SrGa4O7(110) (C2/c)/barium oxide (100) (Fm-3m) heterojunction; r2SCAN+rVV10 with HSE06 band edges; valence band offset Ev(film) − Ev(substrate): -1.63 eV; conduction band offset Ec(film) − Ec(substrate): -0.479 eV
Fm-3m Pt(111) on Pm-3m SrHg(111); r2SCAN+rVV10; ideal work of separation: 2.83 J/m^2; shortest interfacial contact distance: 2.77 Å; contact potential difference: 2.80 eV
Hf2N2S(0001) (P-3m1)/molybdenum ditelluride (0001) (P6_3/mmc) interface; r2SCAN+rVV10; ideal work of separation: 0.574 J/m^2; shortest interfacial contact distance: 3.24 Å; interface dipole: 0.839 eV
yttrium oxyiodide/platinum dioxide heterobilayer; r2SCAN+rVV10 with HSE06 band edges; conduction band offset Ec(top layer) − Ec(bottom layer): 2.34 eV
Hf2ZrC3 in P-3m1; r2SCAN meta-GGA; average volume per atom: 13 Å³ per atom
SrMg(100) (Pm-3m)/PtCoO2(01-12) (R-3m) interface, coincidence cell 2; r2SCAN+rVV10; ideal work of separation: 2.47 J/m^2; shortest interfacial contact distance: 1.96 Å; contact potential difference: -1.72 eV
Ni3Sn4(20-1) (C2/m)/hafnium silicate (100) (I4_1/amd) interface; r2SCAN+rVV10; shortest interfacial contact distance: 1.99 Å; interface dipole: -0.0503 eV
GeF4 (germanium(IV) fluoride) in I-43m; DD-r2SCANH with spin-orbit coupling; DD-r²SCANH Eg(min. direct) − Eg(fundamental): 0.20 eV
HfCuSi2 in P4/nmm, (111) surface; r2SCAN meta-GGA; vacuum work function: 4.5 eV
Ca3BN3(110) (P4/mmm)/zinc hexafluorostannate (01-12) (R-3) interface; r2SCAN+rVV10; ideal work of separation: 0.645 J/m^2; shortest interfacial contact distance: 2.25 Å; interface dipole: -2.97 eV
RuGa2(010) (Fddd)/barium hydride (001) (Pnma) interface, coincidence cell 2; r2SCAN+rVV10; ideal work of separation: 1.22 J/m^2; shortest interfacial contact distance: 1.63 Å; interface dipole: 2.69 eV
TiSi2-type titanium digermanide; r2SCAN meta-GGA; average volume per atom: 16 Å³ per atom [measured: volume = 15.97 Å³/atom (diffraction)]